Simulation summary

[HSE06@PBE] Si2GeO6 [C222], +2.4% uniaxial strain along [100], other dimensions held: theoretical smallest direct gap = 6.520 eV
[hybrid DFT (HSE06)] ZnO (zinc monoxide) [Fm-3m], constrained to the NiO lattice: theoretical smallest direct gap = 5.070 eV; vs observed: unstrained ZnO (P63mc): band gap = 3.2 eV (300 K)
[DFT (LDA)] CdS [P63mc]: theoretical smallest direct gap = 1.180 eV; vs observed: CdS (zincblende, F-43m): band gap = 2.4 eV (300 K, direct)
[DFT-PBE] HfZr2SiO8 [Pm]: theoretical smallest direct gap = 2.827 eV
[r2SCAN+rVV10] ZnGeO2 [P4mm]: theoretical smallest direct gap = 2.288 eV
[HSE06@PBE] Ga2AlAs2Sb [I-4m2]: theoretical smallest direct gap = 0.794 eV
[HSE06@PBE] stishovite (silicon(IV) oxide) [P4_2/mnm], under an applied pressure of 4 GPa: theoretical smallest direct gap = 7.768 eV; vs observed: SiO2 (P42/mnm) at ambient pressure: optical gap = 8.75 eV (single crystal, 290 K, optical absorption threshold)
[DFT-PBEsol] MgSiN2 (magnesium silicon nitride) [R3m]: theoretical smallest direct gap = 1.520 eV; vs observed: MgSiN2 (Pna21): smallest direct gap = 6.35 eV (film, optical transmittance)
[DFT-PBEsol] CsSrCl3 (cesium strontium chloride) [Cm], uniaxial strain ∥ [100]: +0.75%: theoretical smallest direct gap = 5.146 eV
[PBE0@PBE] ordered Ge0.375Si0.625 [Cm], uniaxial strain ∥ [100]: +1.5%: theoretical smallest direct gap = 1.960 eV
[DFT-PBE] LiPF6 (lithium hexafluorophosphate) [R-3], (0001) biaxial strain, ε∥ = +3%, ε⊥ = 0: theoretical smallest direct gap = 7.430 eV
[PBE0@PBE] Cs2TeI6 (cesium hexaiodotellurate(IV)) [Fm-3m], uniaxial strain ∥ [111]: -1%: theoretical smallest direct gap = 2.760 eV
[GW (G0W0@PBEsol)] PbSi3C4 [P3m1], +0.75% uniaxial strain along [11-20]: theoretical smallest direct gap = 1.762 eV
[HSE06@PBE] GeS (germanium(II) sulfide), freestanding sheet: theoretical smallest direct gap = 2.642 eV
[HSE06@PBE] MgZn2O3 [P3m1], under an applied pressure of 2 GPa: theoretical smallest direct gap = 2.996 eV; vs observed: MgZn2O3 (alloy, P63mc): band gap = 3.99 eV (film, optical transmission)
[DFT-PBE] LaYO3 (lanthanum yttriate) [P3m1], uniaxial strain ∥ [11-20]: +3%, transverse dimensions constant: theoretical smallest direct gap = 4.353 eV
[r2SCAN+D4] NaMgSb [P4/nmm]: theoretical smallest direct gap = 1.622 eV
[rev-vdW-DF2] ordered Hf0.75Zr0.25O2 [Amm2], (010) biaxial strain, ε∥ = +1.5%, ε⊥ = 0: theoretical smallest direct gap = 4.539 eV
[HSE03] Na2S [P63/mmc]: theoretical smallest direct gap = 2.561 eV
[DFT-PBE] InAlO3, freestanding sheet, constrained to the GaAlO3 lattice: theoretical smallest direct gap = 1.587 eV
[hybrid DFT (HSE06)] GeSiN2 [P3m1]: theoretical smallest direct gap = 2.128 eV
[DFT-PBEsol] hexagonal zinc monosulfide, under biaxial strain of -0.8% in the (0001) plane: theoretical smallest direct gap = 2.158 eV; vs observed: unstrained ZnS (2H, P63mc): band gap = 3.91 eV (2 K, gap at Gamma)
[HSEsol] CdV2O6 (cadmium metavanadate) [Fm-3m], under an applied pressure of 10 GPa: theoretical smallest direct gap = 0.938 eV
[HSE06@PBE] CdSnO3 (cadmium metastannate) [R32]: theoretical smallest direct gap = 2.128 eV; vs observed: CdSnO3 (Pnma): band gap = 3.0 eV (powder)